{"formula": "Al2 As3 In1", "sg": "Cm", "case": "Cm-type ordering", "xc": "MACE-MPA-0+D3(BJ) (machine-learned potential)", "Voigt–Reuss–Hill shear modulus [GPa]": 28.63, "polycrystalline Young's modulus (Hill) [GPa]": 76.28, "Γ-point frequency of the computational cell's topmost phonon branch [cm⁻¹]": 355.8, "total energy with respect to the Cc-ordered phase [meV atom⁻¹]": 7.552, "VRH Poisson's ratio": 0.332, "hardness (Vickers, empirical estimate) [GPa]": 4.323}
{"formula": "Cd3Mg2Se3TeS", "sg": "Cm", "xc": "GGA-PBEsol", "CBM effective mass [mₑ]": 0.12}
{"formula": "Al4 Rh1 Sc1 Sn1", "sg": "P4/mmm", "case": "cell parameters taken from ScRhGaAl4", "xc": "HSE", "compression modulus [GPa]": 135}
{"formula": "fcc nickel", "case": "under uniaxial strain of -1.5% in the [111] direction", "measured": "unstrained Ni (Fm-3m): volume = 10.94 Å³/atom (diffraction)", "xc": "MACE-MPA-0 (machine-learned potential)", "volume [Å3/atom]": 11}
{"formula": "Ag1 Cl1 Sr1 Te1", "sg": "P4/nmm", "xc": "r²SCAN", "volume [Å3/atom]": 27}
{"formula": "C2H6Br5SeTa", "sg": "Cmc21", "case": "at a pressure of 2 GPa", "xc": "r2SCAN+D3(BJ)", "longest C–X distance (X = first-shell neighbor) [Å]": 1.087, "ΔV/V_0 [%]": -11.52}
{"formula": "Fe1 Ge3 Mn2", "sg": "Cmmm", "xc": "r²SCAN", "VRH Poisson's ratio": 0.223, "v_L (polycrystal) [km/s]": 5.716, "transverse acoustic velocity v_T in polycrystalline form [km/s]": 3.414, "θ_D from elastic constants [K]": 457.7}
{"formula": "Co2 Ta1", "sg": "Fd-3m", "case": "+0.75% equibiaxial strain in (001)", "measured": "unstrained Co2 Ta1 (Fd-3m): volume = 12.59 Å³/atom (diffraction)", "xc": "EAM (force field)", "volume [Å3/atom]": 13}
{"formula": "Al1 Sn1", "sg": "P-6m2", "xc": "GGA-PBEsol", "volume [Å3/atom]": 22}
{"formula": "Co1 Ni4 Pt1 W6", "sg": "Amm2", "case": "-4.5% equibiaxial strain in (100)", "xc": "HSE", "theoretical E_gap [eV]": 0.0}
{"formula": "Mn1 Se8 Ti4", "sg": "R-3m", "xc": "GGA-PBEsol", "theoretical E_gap [eV]": 0.0}
{"formula": "WVSSe2Te", "sg": "P3m1", "xc": "r2SCAN+rVV10", "volume [Å3/atom]": 21}